| formula | space group | system | theory | remark | mean atomic volume [Å³/atom] | measured |
|---|---|---|---|---|---|---|
| ZrTaF6 | I4/mmm | - | PBEsol | - | 17.6 | - |
| Pd3Ni4 | R-3m | spins alternating (11-20) planes | PBE | - | 13.0 | - |
| ordered PtNiGe0.5Si1.5 | Pm, no. 6 | under biaxial strain of -1.6% in the (100) plane | PBEsol | - | 13.7 | - |
| ordered Zr0.5Ti0.5Nb2N3 | C2, no. 5 | - | r2SCAN | - | 10.8 | - |
| Al3 Au1 Co1 | P3m1, no. 156 | +1% strain applied along the [0001] axis | EAM (force field) | - | 17.0 | - |
| B2 N1 P1 | P-6m2, no. 187 | - | PBE+D3(BJ) | - | 13.1 | - |
| LaTaP2Cl2 | R-3m | - | RPBE | - | 24.0 | - |
| Rb2 Se3 | Cmc2_1, no. 36 | -2.25% strain applied along the [010] axis | PBEsol | - | 31.9 | unstrained Rb2 Se3 (Cmc21): volume 34.02 Å³/atom (diffraction) |
| F1 Li1 Ni6 O6 | I4/mmm, no. 139 | - | PBE+U | - | 9.3 | - |
| HT-clinoenstatite MgSiO3 | - | -0.5% strain applied along the [100] axis | PET-OMAD-S (machine-learned potential) | - | 10.8 | unstrained MgSiO3 (Pbca): volume 10.42 Å³/atom (diffraction) |
| Ba1 Mn1 Sb2 | I4/mmm, no. 139 | - | LDA | - | 28.0 | volume 31.22 Å³/atom (diffraction) |
| Ga4TeSe2S | P3m1 | -3% biaxial strain in the (0001) plane | PET-MAD-S 1.6+D3(BJ) (machine-learned potential) | - | 23.9 | - |
| Ruddlesden-Popper Sr3Mo2O7 | - | - | PET-OMat-S (machine-learned potential) | - | 14.3 | - |
| O4 S1 Zn1 | F-43m, no. 216 | under 3 GPa | vdW-DF-cx | - | 19.3 | O4 S1 Zn1 (Pnma) at ambient pressure: volume 11.55 Å³/atom (diffraction) |
| Al3 C6 Zr4 | P6_3/mmc, no. 194 | +3% strain applied along the [0001] axis | PBEsol | - | 12.4 | - |
| ordered KAgSi0.5Ge0.5O3 | C2, no. 5 | - | r2SCAN | - | 14.5 | - |
| ordered Ge0.6Si0.4 | R-3m, no. 166 | - | Tersoff (force field) | - | 21.5 | - |
| TiMoRu6 | P-6m2 | -1.6% biaxial strain in the (11-20) plane | PBEsol | - | 13.6 | - |
| rock-salt HfC | Fm-3m | -1% biaxial strain in the (001) plane | PBE | - | 12.3 | - |
| ordered Cd0.5Zn0.5Se0.5Te0.5 | R3m, no. 160 | under biaxial strain of -1.6% in the (0001) plane | PET-MAD-S 1.6 (machine-learned potential) | - | 28.1 | - |
| PdTe | R-3m | - | LDA | - | 21.8 | PdTe (P63/mmc): volume 21.17 Å³/atom (diffraction) |
| Al1 B2 N3 | Fmm2, no. 42 | under 2 GPa | rVV10 | - | 10.0 | - |
| Al6 Co1 Cu4 Ni1 | P2/m, no. 10 | - | LDA | - | 12.6 | - |
| Ga5AlN6 | Cm | at 2.5 GPa | PET-MAD-S 1.6 (machine-learned potential) | - | 11.1 | - |
| CaMgTe2 | P3m1 | +2.4% biaxial strain in the (0001) plane | PET-MAD-S 1.6 (machine-learned potential) | - | 39.5 | - |
| N2 Nb1 Zr1 | R-3m, no. 166 | - | PET-OMAD-S (machine-learned potential) | - | 11.1 | - |
| Re1 Se6 Sn1 W1 | Cm, no. 8 | under biaxial strain of +1% in the (001) plane | PBE+D3(BJ) | - | 21.7 | - |
| Mo3 S8 Ta1 | P-6m2, no. 187 | - | GFN1-xTB (tight binding) | doubtful: it relaxed to a cell whose proportions differ from the given one's by over 8% | 17.6 | - |
| Hg4ZnTe5 | Imm2 | - | vdW-DF-cx | - | 32.8 | - |
| Na3SI | Pm-3m | started as R32 | PW91 | - | 30.4 | - |
| TiO2-II | Pbcn | - | LAK | - | 10.5 | TiO2 (P42/mnm): volume 10.39 Å³/atom (diffraction) |
| Ge3 N2 | R3m, no. 160 | - | vdW-DF-C09 | - | 13.7 | - |